TiCoBi (F-43m) was studied in GGA-PBEsol (remark: without LO-TO splitting), where its highest phonon wavenumber at q = 0 (without LO–TO splitting) equals 244 1/cm. CaTiO3 (P4mm) (on the lattice of PbTiO3) was studied in GGA-PBE (remark: without LO-TO splitting), where its highest phonon wavenumber at q = 0 (without LO–TO splitting) equals 744 1/cm. Within PET-MAD-S 1.6 (machine-learned potential), Au4Cd (R-3m) (remark: without LO-TO splitting) is found to have a highest phonon wavenumber at q = 0 (without LO–TO splitting) of 143 1/cm. CdGa2S4 (cadmium thiogallate) (Fd-3m) was studied in LDA (remark: without LO-TO splitting), where its highest phonon wavenumber at q = 0 (without LO–TO splitting) equals 401 1/cm. When CdGa2S4 (I-4) is measured, the highest zone-centre phonon is 363 cm⁻¹ (single crystal, room-temperature Raman).